With DFT (PBE), we obtain for Hg5Ga2Te8 (P-4m2) a theoretical density of 6.67 g/cm^3, a cohesion energy of 1.86 eV atom⁻¹ and a D(EF) of 0.08 per eV per atom. In experiments on Hg5Ga2Te8 (sphalerite type, F-43m), the density is 7.3305 g/cm³ (X-ray density).

With r2SCAN meta-GGA, we obtain for SrHgO2 (R-3m) a mean atomic volume of 20.2 Å³/atom. In experiments on SrHgO2 (P3221), the volume is 20.14 Å³/atom (diffraction).

Calculations on S-doped Al41Ga2In5N48 with HSE (32% exact exchange) with Kumagai-Oba charge correction yield a (+1/−1) charge transition level (CTL) depth of 0.260 eV and a vertical ionization energy of the defect of 1.33 eV.

With GW (G0W0@r2SCAN), we obtain for cubic double perovskite Ba2YTaO6 a calculated bandgap energy of 5.53 eV. As measured, it has a band gap of 4.6 eV (powder, diffuse reflectance).

Calculations on NdZn2 (Imma) with r2SCAN meta-GGA yield a ΔEf of -0.41 eV atom⁻¹.

With vdW-DF3-opt2, we obtain for LaThTe6 (Amm2) a total magnetic moment per atom of 0.00 μB/atom.

With a hybrid's calculation of manganese's light (HSE06 ΔSCF on r2SCAN+U's structure, scaled to measurement), we obtain for TlMgCl3 (Pnma) an emission energy Eem of Mn²⁺ of 1.78 eV.

Calculations on MoC on 1.8 nm HfO2 and 0.4 nm SiO2, cap plane with 2 Al, oxygen plane with 2 N with our DFT code (r2SCAN) yield a threshold voltage Vth of 0.195 V, a number of channel carriers per unit area of 10.5 10¹²/cm² and an effective workfunction of 4.39 eV.

Calculations on the (10-10) facet of ThPd2Al3 (P6/mmm) with r2SCAN+rVV10 yield a surface energy σ of 1.77 J/m2.

With DFT (PBE), we obtain for the (0001) facet of CsTi2Se4 (R-3m) an E_vac − EF of 0.97 eV.

Calculations on GdHBr (R-3m) with r2SCAN+rVV10 yield a maximum local moment m_max of 6.90 μB, a magnetisation μ0M of 0.00 T, a magnitude of the spin polarisation of the Fermi-level density of states of 0.0 % and a FM stabilisation energy against the most favourable competing order of -30 meV per magnetic atom.

Calculations on LaAl3Ge (P4/mmm) with DFT (PBE) yield a mean atomic volume of 21.1 Å³/atom.

With r2SCAN meta-GGA, we obtain for K2PbO2 (P-1) a ΔEf of -1.41 eV atom⁻¹.

Calculations on the Ca–O pair in the 10 nm Al5Ga14In17N36 layer with VASP (PBE+U) yield an Et − Ev of 0.1573 eV, a log10 of the nonradiative SRH lifetime of -4.81 s and a common logarithm of the IQE at 10 amperes per square centimeter of 1.91 %.

Calculations on BiICl2 (C2/m) with r2SCAN meta-GGA yield an electron DOS mass of 0.80 m_0, a smallest principal value of the conduction-band effective mass tensor of 0.51 m_0, a heaviest principal electron mass of 2.17 m_0, a CB to CB+1 separation ΔE at the CBM k-point of 0.45 eV, a valence-band DOS effective mass of 1.51 m_0 and a minimum eigenvalue of the hole effective-mass tensor of 1.03 m_0.

With our DFT code (PBEsol), we obtain for Si: the Si(001) surface with 1 B, 1 P and 3 H added, and 1 Si removed, structure 751abe an energy relative to the starting structure of -0.98 eV.